First-principles data

tausonite (strontium titanium trioxide), +4.5% biaxial strain parallel to (001) by r2SCAN+rVV10 -> strain energy E_s 51.85 meV per atom, average in-plane stress (tensile positive) 14.50 GPa
α-Al2O3 in R-3c by PBE -> crystallographic density D_x 3.851 g/cm3, mean NN distance 1.876 Å, lattice constant a 4.815 Å, length of lattice vector c 13.14 Å, ⟨d_NN⟩ (Al site, 6-fold coordination) 1.935 Å; vs measured: density 3.98 g/cm³ (sapphire, 293 K), a = 4.765, c = 12.982 Å (sapphire, 293 K)
trigonal Cd₂AsCl in P3m1, trigonal, P = 4.5 GPa by PBEsol -> atomic volume 24.1 Å^3/atom
full-Heusler NbFe2Al in Fm-3m, -1.5% biaxial strain in the (001) plane by PBE (remark: without LO-TO splitting) -> ω_max(Γ) 351 cm⁻¹
InSbSTe₂, two-dimensional (2D) nanosheet, keeping the BiSbSTe₂ lattice by LDA (remark: doubtful) -> E_vac − E_VBM 5.95 eV
trigonal Ba₃Si₆N₂O₁₂ in P3̄, trigonal, uniaxial strain ε = -1% along [11̄00] by r2SCAN -> strain energy E_s 0.692 meV per atom, axial stress under uniaxial loading (tensile positive) -1.405 GPa
monoclinic Sc₅AlN₆ in C2/m, monoclinic, +1% biaxial strain parallel to (001) by PBE -> atomic volume 11.3 Å^3/atom
orthorhombic MgZn₂O₃ in C222, orthorhombic by AM05 -> formation enthalpy -1.83 eV atom⁻¹
rhombohedral CaCo₄O₈ in R3̄m, rhombohedral, uniaxial strain ε = +1% along [0001] by PET-OMat-S (machine-learned potential) -> strain energy E_s 0.339 meV per atom, axial stress under uniaxial loading (tensile positive) 0.960 GPa
orthorhombic TaNb₃Co₁₂ in Pmm2, orthorhombic, uniaxial strain ε = -1.2% along [010] by PBEsol -> D(E) averaged from about 0.4 eV below to about 0.4 eV above E_F 1.071 states/eV per atom, strain energy E_s 1.934 meV per atom, axial stress under uniaxial loading (tensile positive) -4.431 GPa
α-PbO2-type silicon(IV) oxide by PET-OMat-S (machine-learned potential) -> atomic volume 7.9 Å^3/atom; vs measured: SiO2 (P3121): volume 12.62 Å³/atom (diffraction)
Hf2ZrTiO8 in R3m by PBE -> m_h* (harmonic average over directions) 0.739 mₑ